First-principles data

Compound & Symmetry & experimental value & Theory & Remark & Result \\
\hline
LaPt & Cmcm & - & PBE0 & - & V/N 25.4 A^3/atom \\
Sn$_{4}$As$_{3}$ & No. 166 & - & PBE+D3 & - & formation energy -0.09 eV per atom \\
GdPd & No. 63 & - & rVV10 & in its own antiferromagnetic order & magnetization M 0.00 μB per atom \\
CdCl2-type NiCl2 & R-3m & - & DFT-HSE06 & of the electrons alone, at long wavelengths & RI 1.76; birefringence δ 0.310 \\
B1 YN & - & smallest direct gap 1.45 eV (powder, optical absorption edge) & HSEsol & - & computed E$_{g}$^dir 1.41 eV \\
ZnCr2O4 & Fd-3m & highest zone-centre phonon 684 cm⁻¹ (cubic normal spinel, powder, 300 K, Raman) & BLYP & without LO-TO splitting & maximum zone-center phonon frequency (no LO-TO splitting) 630 cm⁻¹ \\
MnP-type IrSi & No. 62 & a = 5.546 Å (powder, on the paper's own axes) & r2SCAN0 & - & cell length a 5.539 Å; cell length b 3.148 Å; unit-cell parameter c 6.309 Å \\
zinc-blende CuCl & F-43m & volume 19.90 Å³/atom (diffraction) & AM05 & - & V/N 18.9 A^3/atom \\
millerite (NiS) & No. 160 & NiS (NiAs type, P63/mmc): ordered moment 1.66 μB (for Ni, 4.2 K, neutron diffraction) & r2SCAN-L & - & site-resolved spin magnetic moment of Ni 0.00 μ_B \\
Ba$_{2}$BiFeS$_{5}$ & No. 62 & - & revPBE+D3 & - & formation energy -1.29 eV per atom \\
rock-salt EuS & Fm-3m & zone-centre LO phonon 266.5 cm⁻¹ (cubic, IR measurement) & HSEsol & - & highest vibrational frequency at Γ including longitudinal-transverse optical splitting 258 cm⁻¹; longitudinal-optical (LO) phonon frequency at the Brillouin zone center 258 cm⁻¹ \\
Mn3O4 & I41/amd & saturation moment per atom 0.264 μB (body-centred tetragonal, 0 K) & vdW-DF3-opt2 & in its own antiferromagnetic order & magnetization M 0.00 μB per atom \\